| Formula | Symmetry | Case | Theory | Remark | Result | expt. |
|---|---|---|---|---|---|---|
| cubic CdSe | F-43m, no. 216 | - | vdW-DF-cx | - | volume per atom 28.8 A^3/atom | CdSe (P63mc): volume = 28.05 Å³/atom (diffraction) |
| AlBN2 | P-4m2, no. 115 | - | DFT-PBEsol | - | max. Γ phonon freq. (computed cell) 939.6 cm-1 | - |
| Sr2ZnP2 | I4/mmm, no. 139 | - | rev-vdW-DF2 | without LO-TO splitting | highest-frequency Γ mode without LO–TO splitting 399 cm-1 | - |
| ordered Zr0.25Ti0.75N | P4/mmm, no. 123 | - | DFT-PBEsol | - | volume per atom 10.0 A^3/atom | - |
| La3ZnAg2 | P-3m1, no. 164 | - | PET-OMAD-S (machine-learned potential) | - | compression modulus 52 GPa | - |
| cubic AlP | - | +0.8% uniaxial strain along [001] | r²SCAN+D4 | - | harmonic average of the effective mass of holes over crystal directions 0.367 m_0; E(ε) − E(0) 0.379 meV per atom; uniaxial tensile stress (negative in compression) 0.761 GPa | - |
| ordered AlAs0.5P0.5 | R-3m, no. 166 | - | DFT (LDA) | - | compression modulus 101 GPa | - |
| MgO | - | -2.4% biaxial strain in the (111) plane | DFT-PBE | - | calculated minimum vertical band gap 4.500 eV | unstrained MgO (Fm-3m): band gap = 7.8 eV (direct) |
| LaSc3As4 | Pm-3m, no. 221 | - | DFT-PBE | doubtful: it includes the strain energy of another functional's geometry | energy relative to the composition-weighted average of ScAs and LaAs in their Fm-3m forms 136.7 meV per atom | - |
| InAuPdSb | P3m1 | - | DFT-PBEsol | without LO-TO splitting | highest-frequency Γ mode without LO–TO splitting 185 cm-1 | - |
| cubic Rb2S | - | at 4 GPa | DFT-PBEsol | - | G_VRH 7.44 GPa; Hill-averaged Young's modulus 20.81 GPa; elastic stiffness coefficient c11 46.52 GPa; elastic stiffness coefficient c12 27.72 GPa; elastic stiffness coefficient c44 6.36 GPa | - |
| rutile SnO2 | P4_2/mnm, no. 136 | -1% biaxial strain in the (001) plane | DFT-PBE | - | volume per atom 12.5 A^3/atom | unstrained SnO2 (P42/mnm): volume = 11.92 Å³/atom (diffraction) |
| TiMo3 | Cmmm, no. 65 | - | PET-OMat-S (machine-learned potential) | - | E_f -0.06 eV atom⁻¹ | - |
| GaAlO3 | R3m, no. 160 | +1% biaxial strain in the (0001) plane, other dimensions held | DFT (LDA) | doubtful: it relaxed to a cell whose proportions differ from the given one's by over 8% | harmonic average of the effective mass of holes over crystal directions 0.731 m_0; E(ε) − E(0) 3.154 meV per atom; average in-plane normal stress (+ tensile, − compressive) 5.701 GPa | - |
| ZrGeO4 | I41/a | - | DFT-PBE | doubtful | harmonic average of the effective mass of holes over crystal directions 1.526 m_0 | - |
| GaB2N2P | I-4m2 | - | MACE-MPA-0 (machine-learned potential) | - | G_VRH 90.72 GPa; Hill-averaged Young's modulus 230.7 GPa; elastic stiffness coefficient c11 312.3 GPa; elastic stiffness coefficient c12 26.68 GPa; elastic stiffness coefficient c13 148.5 GPa; elastic stiffness coefficient c33 259.4 GPa | - |